Crystal & Symmetry & Case & Functional & Remark & Electron effective mass [m₀] & observed \\
\hline
HfSiO$_{4}$ & No. 65 & - & vdW-DF-cx & - & 0.51 & - \\
ordered WSe$_{1.5}$S$_{0.5}$ & No. 8 & (100) plane strained biaxially by +3% & LDA & doubtful & 0.45 & - \\
InSc$_{2}$BN$_{4}$ & No. 8 & +1.5% biaxial strain in (010), no Poisson relaxation & RPBE & doubtful: this method may have relaxed the cell to another structure than the given one & 0.35 & - \\
Cu3In2AlO6 & C2/m & at 12 GPa & AM05 & - & 0.49 & - \\
ZnCdAl4O8 & F-43m & - & r2SCAN & - & 0.35 & - \\
Na$_{2}$H$_{2}$OTe & No. 6 & - & LDA & - & 0.41 & - \\
AgLiTa$_{2}$O$_{6}$ & No. 65 & - & SCAN & - & 0.44 & - \\
HfSn$_{3}$S$_{8}$ & No. 166 & +1.5% biaxial strain in (0001), no Poisson relaxation & PBEsol & - & 0.45 & - \\
AlNbO4 & P-4m2 & - & PBE & doubtful & 0.69 & - \\
In$_{3}$ScAl$_{2}$N$_{6}$ & No. 157 & uniaxially strained by -0.8% along [11$\bar{2}$0] & PBE & - & 0.19 & - \\
cubic PbZrO$_{3}$ & No. 221 & - & PBEsol & - & 0.27 & - \\
ZnO & P42/mnm & +2% biaxial strain in the (001) plane & r2SCAN & - & 0.20 & unstrained ZnO (P63mc): electron mass 0.3 m_e \\
Al$_{6}$PAs$_{5}$ & No. 6 & - & PBE & - & 0.32 & - \\
cubic PbHfO$_{3}$ & No. 221 & - & PBE & - & 0.28 & - \\
MoS$_{2}$ & - & freestanding sheet, in-plane ε$_{xx}$ = ε$_{yy}$ = -1.2% & LDA & - & 0.48 & - \\
Sr3Al3Si2TaO14 & P321 & - & PBEsol & - & 0.93 & - \\
La$_{3}$LuO$_{6}$ & No. 148 & - & SCAN & - & 0.56 & - \\
Mg2SSe & R-3m & +1.2% biaxial strain in the (11-20) plane & PBEsol+D3(BJ) & doubtful & 0.30 & - \\
ordered SnS$_{0.5}$Se$_{1.5}$ & No. 164 & uniaxially strained by -2% along [1$\bar{1}$00] & PBE+D3(BJ) & - & 0.29 & - \\
PbZnSSe & No. 156 & - & PBEsol & doubtful & 0.36 & - \\
ordered Hf$_{0.25}$Ti$_{0.75}$O$_{2}$ & No. 8 & (100) plane strained biaxially by -0.5% & PBE & doubtful & 2.35 & - \\
AuCNS & No. 186 & - & PBEsol & - & 0.49 & - \\
monoclinic ZnWO$_{4}$ & - & (001) plane strained biaxially by +0.5% & PBEsol & - & 1.22 & - \\
BaHg$_{2}$Si$_{2}$S$_{7}$ & No. 7 & - & PBEsol & - & 0.42 & - \\